r2SCAN meta-GGA run on triclinic La2LiO6V (space group #2) finished: volume = 14.0 Å³ per atom
r2SCAN meta-GGA run on tetragonal pentaniobium trisilicide (space group #140) finished: volume = 16.1 Å³ per atom [experiment: volume 16.03 Å³/atom (diffraction)]
HSE06 hybrid DFT run on trigonal HfLi2MgNb2O18W3 (space group #143) finished: volume = 11.9 Å³ per atom
r2SCANh run on delafossite AgO2Sc (space group #166) finished: volume = 13.7 Å³ per atom
r2SCAN meta-GGA run on rhombohedral O11Si4Te (space group #167) finished: volume = 12.5 Å³ per atom
r2SCAN meta-GGA run on trigonal As2Ca3Li2Mg3NaSbTe3 (space group #156) finished: volume = 26.6 Å³ per atom
r2SCAN+rVV10 run on Li4Pd2GeTe (space group P-4m2) finished: volume = 15.0 Å³ per atom
r2SCAN meta-GGA run on monoclinic ordered Zr0.5Ti0.5O2 (space group #5) finished: volume = 12.9 Å³ per atom
HSE06 hybrid DFT run on rhombohedral AgRhS2 (space group #166) finished: volume = 19.3 Å³ per atom
r2SCAN+rVV10 run on monoclinic CaCuI2O (space group #12), non-spin-polarized finished: volume = 25.3 Å³ per atom
rev-vdW-DF2 run on rhombohedral Ag5Br2Cl4 (space group #166) finished: volume = 24.8 Å³ per atom
r2SCAN meta-GGA run on tetragonal FeGa2Zn (space group #136) finished: volume = 15.7 Å³ per atom
r2SCAN meta-GGA run on orthorhombic Hg2NbO6Ta (space group #46) finished: volume = 15.2 Å³ per atom
r2SCAN meta-GGA run on orthorhombic strontium metaborate (space group #60) finished: volume = 12.3 Å³ per atom [experiment: volume 12.26 Å³/atom (293 K, diffraction)]
r2SCAN+rVV10 run on monoclinic BiInS (space group #12) finished: volume = 29.9 Å³ per atom
r2SCAN meta-GGA run on cubic GaNiTa (space group #216) finished: volume = 15.5 Å³ per atom
optB86b-vdW run on trigonal Pt2Tc (space group #164) finished: volume = 14.9 Å³ per atom
r2SCAN meta-GGA run on Li2Ge2(AsO6)(AsO4) (space group R3) finished: volume = 11.8 Å³ per atom
r2SCAN+rVV10 run on monoclinic ordered CdSb0.5As1.5 (space group #5) finished: volume = 26.3 Å³ per atom
r2SCAN+U run on cubic OSTi (space group #198) finished: volume = 13.3 Å³ per atom
r2SCAN meta-GGA run on cubic AuCu3H (space group #221) finished: volume = 10.9 Å³ per atom
r2SCAN+U run on monoclinic O11V2W2 (space group #14) finished: volume = 14.1 Å³ per atom
r2SCAN+rVV10 run on orthorhombic H2MoS2Ti (space group #26) finished: volume = 11.6 Å³ per atom
r2SCAN meta-GGA run on anti-bixbyite Mg3Sb2 finished: volume = 29.5 Å³ per atom [experiment: Mg3Sb2 (P-3m1): volume 26.18 Å³/atom (diffraction)]